[DFT (r2SCAN)] La5Al9 (R-3m): volume = 23.6 Å³ per atom
[r2SCAN+rVV10] Ge1 Se3 Si1 (P-31m, trigonal): volume = 23.3 Å³ per atom
[r2SCAN+rVV10] Br5 I1 K6 (C2/m, monoclinic): volume = 36.3 Å³ per atom
[r2SCAN+rVV10] Na3In3GeI8 (R-3m): volume = 38.4 Å³ per atom
[DFT (r2SCAN)] hafnium pyrophosphate (Pnnm, orthorhombic): volume = 15.5 Å³ per atom
[r2SCAN+U] Cu1 F6 Mn1 (R-3, rhombohedral): volume = 11.5 Å³ per atom
[DFT (r2SCAN)] Ca4 Sr3 (Immm, orthorhombic): volume = 48.6 Å³ per atom
[DFT (r2SCAN)] As1 Bi1 Ni2 (Pbcm, orthorhombic): volume = 16.7 Å³ per atom
[DFT (r2SCAN)] Bi2 Cu2 O4 Te2 Th1 (I4/mmm, tetragonal): volume = 18.2 Å³ per atom
[DFT (r2SCAN)] F12 Hf3 O1 Rb2 (R-3m, rhombohedral): volume = 14.2 Å³ per atom; vs observed: volume 14.17 Å³/atom (diffraction)
[DFT (r2SCAN)] Li2ScNpF8 (C2): volume = 11.9 Å³ per atom
[DFT (r2SCAN)] Fe1 Rh2 (Cm, monoclinic): volume = 13.3 Å³ per atom
[DFT (r2SCAN)] B1 Fe1 Mo1 (Pmma, orthorhombic): volume = 10.5 Å³ per atom
[DFT (r2SCAN)] Co1 Ge3 Hf3 (C2/m, monoclinic): volume = 16.9 Å³ per atom
[DFT (r2SCAN)] Al2 Co3 Ga1 (P4/mmm, tetragonal): volume = 11.5 Å³ per atom
[DFT (r2SCAN)] Ce2 N3 Os1 (Immm, orthorhombic): volume = 14.1 Å³ per atom
[DFT (r2SCAN)] H12 Ra3 Rh2 (P-3m1, trigonal): volume = 14.6 Å³ per atom
[DFT (r2SCAN)] HfAu (P4/nmm): volume = 19.3 Å³ per atom
[r2SCAN+rVV10] C4H8Br2CuN2O4 (C2/c, monoclinic): volume = 11.0 Å³ per atom; vs observed: volume 11.31 Å³/atom (150 K, diffraction)
[r2SCAN+rVV10] Hf1 Li1 Rb1 Se3 (Cmcm, orthorhombic): volume = 25.1 Å³ per atom
[DFT (r2SCAN)] Co3 Ir1 Nb2 (P6_3/mmc, hexagonal): volume = 13.6 Å³ per atom
[DFT (r2SCAN)] Ag1 In5 Sr6 (Cmmm, orthorhombic): volume = 32.8 Å³ per atom
[DFT (r2SCAN)] Pt6 Sc1 Y1 (P4/mmm, tetragonal): volume = 16.5 Å³ per atom
[r2SCAN+rVV10] F2 Na1 O2 (P-1, triclinic): volume = 12.3 Å³ per atom